Simulation summary

When BiCuO2 (P2_1/m, monoclinic) is calculated with vdW-DF3-opt2, the mean atomic volume is 16 Å^3/atom. When Ta16GeC8As7 (P-6m2) is calculated with r²SCAN, the mean atomic volume is 14 Å^3/atom. When Ba3Fe10SnO20 (C2/m) is calculated with r2SCAN+U, the mean atomic volume is 14 Å^3/atom. We ran HSE on BeCdSn2P4 (I-4, tetragonal) and found that its mean atomic volume is 22 Å^3/atom. We ran r2SCAN+rVV10 on CaPd3B (Pm-3m) (no spin) and found that its mean atomic volume is 15 Å^3/atom. We ran r2SCAN+rVV10 on K3Hg8In3 (Immm, orthorhombic) and found that its mean atomic volume is 28 Å^3/atom. We ran r²SCAN on Zr35Ti36RhAl36 (R-3m, rhombohedral) and found that its mean atomic volume is 18 Å^3/atom. When Ra2Ba3Ta4O15 (P-3m1, trigonal) is calculated with r²SCAN, the mean atomic volume is 15 Å^3/atom. We ran r²SCAN on actinium(III) oxide (P-3m1, trigonal) and found that its mean atomic volume is 18 Å^3/atom. When it is measured, the volume is 18.16 Å³/atom (diffraction). When RuZn6 (Fm-3m, cubic) is calculated with r²SCAN, the mean atomic volume is 15 Å^3/atom. When InAl2As3 (Cc, monoclinic) is calculated with r2SCAN+rVV10, the mean atomic volume is 24 Å^3/atom. When ThBi (Fm-3m) is calculated with r2SCAN+rVV10, the mean atomic volume is 34 Å^3/atom. We ran r²SCAN on Y6Bi17PtO36 (P1) and found that its mean atomic volume is 17 Å^3/atom. When La7BiInAl7O24 (P1, triclinic) is calculated with r2SCANh, the mean atomic volume is 11 Å^3/atom. We ran r2SCAN+rVV10 on In24OsAs7Te24 (Cm) and found that its mean atomic volume is 34 Å^3/atom. We ran HSE on CuIn2PS2 (I-4m2, tetragonal) and found that its mean atomic volume is 23 Å^3/atom. When Chevrel Mo3Se4 is calculated with r2SCAN+rVV10, the mean atomic volume is 21 Å^3/atom. Measurements on it find a volume of 21.06 Å³/atom (diffraction). When Ca6Co3RhO12 (R-3, rhombohedral) is calculated with r2SCAN+U, the mean atomic volume is 12 Å^3/atom. When NbNi15Si24 (P3m1, trigonal) is calculated with r²SCAN, the mean atomic volume is 13 Å^3/atom. When Li18PdTa17O36 (P3m1) is calculated with r²SCAN, the mean atomic volume is 10 Å^3/atom. When CaAgP (P-62m, hexagonal) is calculated with r²SCAN, the mean atomic volume is 20 Å^3/atom. In the lab, it shows a volume of 19.93 Å³/atom (diffraction). We ran r²SCAN on double perovskite lanthanum zinc titanate and found that its mean atomic volume is 12 Å^3/atom. Experimentally, La2ZnTiO6 (P21/c) has a volume of 12.33 Å³/atom (diffraction). When MgZnSeS (R3m, rhombohedral) is calculated with HSE, the mean atomic volume is 23 Å^3/atom. When NdCrO4 (I41/amd) is calculated with r2SCAN+U, the mean atomic volume is 14 Å^3/atom. Experimentally, NdCrO4 (I41/amd) has a volume of 14.26 Å³/atom (diffraction).